Simulation summary

Within PBEsol, V4InSiC2 [P-6m2, #187] (remark: without LO-TO splitting) is found to have a maximum zone-center phonon frequency (no LO-TO splitting) of 698 cm-1.

wurtzite InP [P63mc] (+1.5% shear strain between [11-20] and [0001]) was studied in PET-OMAD-S (machine-learned potential) (remark: without LO-TO splitting), where its maximum zone-center phonon frequency (no LO-TO splitting) equals 321 cm-1. As measured, unstrained InP (zinc blende, F-43m) has a highest zone-centre phonon of 305 cm⁻¹ (single crystal, 300 K, Raman scattering).

Within PBEsol, fergusonite LaNbO4 (-2% biaxial strain in the (010) plane) (remark: without LO-TO splitting) is found to have a maximum zone-center phonon frequency (no LO-TO splitting) of 794 cm-1. As measured, LaNbO4 (C2/c) has a highest zone-centre phonon of 803 cm⁻¹ (at room temperature, by Raman spectroscopy, on a polycrystal).

Within PET-OMAD-S (machine-learned potential), hexagonal diamond Si [P63/mmc] (+2% biaxial strain in the (11-20) plane) (remark: without LO-TO splitting) is found to have a maximum zone-center phonon frequency (no LO-TO splitting) of 488 cm-1. Experimentally, unstrained Si (4-layer polytype, P63/mmc) has a highest zone-centre phonon of 516 cm⁻¹ (powder, Raman at room temperature).

Within PBEsol, BaSr2CaSe4 [Cmmm, #65] (remark: without LO-TO splitting) is found to have a maximum zone-center phonon frequency (no LO-TO splitting) of 197 cm-1.

Within r2SCAN, TiGe2 [P6222, #180] (remark: without LO-TO splitting) is found to have a maximum zone-center phonon frequency (no LO-TO splitting) of 277 cm-1.

Within MACE-MPA-0 (machine-learned potential), CaRhGa [P4/nmm] (remark: without LO-TO splitting) is found to have a maximum zone-center phonon frequency (no LO-TO splitting) of 212 cm-1.

Co2VSi2 [I4/mmm] was studied in HSE12s (remark: without LO-TO splitting), where its maximum zone-center phonon frequency (no LO-TO splitting) equals 579 cm-1.

NaCuInGaTe4 [I-4] (on the lattice of AgCuInGaTe4) was studied in PBEsol (remark: without LO-TO splitting), where its maximum zone-center phonon frequency (no LO-TO splitting) equals 223 cm-1.

rhombohedral GeTe (-0.5% uniaxial strain along [1-100]) was studied in LDA (remark: without LO-TO splitting), where its maximum zone-center phonon frequency (no LO-TO splitting) equals 137 cm-1. Experiment gives unstrained GeTe (rhombohedral, R3m) a highest zone-centre phonon of 123 cm⁻¹ (A1 mode, Raman).

Within SevenNet-l3i5 (machine-learned potential), PtB [I4/mmm, #139] (remark: without LO-TO splitting) is found to have a maximum zone-center phonon frequency (no LO-TO splitting) of 956 cm-1.

Within PET-OMAD-S (machine-learned potential), TaV2Ga [P4/mmm, #123] (remark: without LO-TO splitting) is found to have a maximum zone-center phonon frequency (no LO-TO splitting) of 263 cm-1.